Calculated properties

compound  space group  experiment  theory  volume [Å³ per atom]
Au3AgBa4Sb4  C2, no. 5  -  r²SCAN  31.5
La2Ru2GeSi  P4mm  -  r2SCAN+SOC  21.9
MgHgZn2Se4  R3m  -  r²SCAN  25.2
La3PS2  C2/m, no. 12  -  r2SCAN+D4  26.1
Au2SbAsS4  P1, no. 1  -  PBEsol  24.3
Sr2Cu2ZrSe5  C2/m  -  MACE-MPA-0 (machine-learned potential)  23.9
Nb5TaN3  Cm, no. 8  -  r2SCAN+SOC  13.4
trigonal selenium  -  volume 27.10 Å³/atom (diffraction)  PET-OMat-S+D3(BJ) (machine-learned potential)  25.3
BiZn3I3  Pm, no. 6  -  HSE12s  36.7
W3MoC4  P-6m2  -  revTPSS  10.4
SnCdSeTe  R-3m, no. 166  -  PBEsol  26.5
Au2P2Se3S  Cm, no. 8  -  rVV10  24.8
Ti6Se5O  P-62m  -  PBEsol  15.4
Zn3CdMg2Se6  P3m1, no. 156  -  r²SCAN  24.9
W3Ta2Zr  P2/m, no. 10  -  PBEsol  17.0
Nb2Tl  I4/mmm  -  PBEsol  19.1